Computed values

- K5Cu10Mg2Sb4Se2F7 [I4/mmm]: r2SCAN meta-GGA enthalpy of formation -1.5 eV per atom
- LiCuHgHfO$_{4}$ [P2/m]: HSE06 hybrid DFT enthalpy of formation -1.9 eV per atom
- RbKLi$_{2}$Mn$_{4}$As$_{4}$ [Cm]: r2SCAN meta-GGA enthalpy of formation -0.6 eV per atom
- YSi$_{3}$ (021) [Cmcm]: r2SCAN+rVV10 surface formation energy 1.1 J/m^2
- W$_{2}$MoGaSi$_{5}$ [C2]: r2SCAN meta-GGA incompressibility 222 GPa
- Zr$_{2}$Re$_{3}$Os (10$\bar{1}$1) [R$\bar{3}$]: r2SCAN meta-GGA surface formation energy 3.0 J/m^2
- LiY4AlSi2 [Pmm2]: r2SCAN meta-GGA volumetric mass density 3.92 g/cm3, energy above the convex hull of competing phases 151 meV per atom, crystal binding energy relative to isolated atoms 4.36 eV per atom, total density of states (TDOS) at E$_{F}$ 0.54 per eV per atom
- Sc4Ti9C11 [C2/m]: r2SCAN meta-GGA average volume per atom 12 Å³ per atom
- Rb2CuVS4 [Fddd]: r2SCAN+rVV10 net magnetic moment μ 0.0 Bohr magnetons per atom
- Gd$_{2}$LuTiO$_{5}$N [Cmc2$_{1}$]: HSE06 hybrid DFT computed minimum direct band gap 4.41 eV, computed band gap in the presence of spin-orbit coupling 4.25 eV
- WPt$_{3}$ (001) [C2/m], slab: large: r2SCAN meta-GGA ΔE_H* (r2SCAN) -0.36 eV, OH adsorption energy using the regularized-restored SCAN (r²SCAN) functional 0.85 eV, E$_{ads}$(H) − E$_{ads}$(OH) (r²SCAN) -1.21 eV
- TaVO5 [P4/n]: r2SCAN+U average volume per atom 13 Å³ per atom [experiment: TaVO5 (Pnma): volume = 16.19 Å³/atom (diffraction)]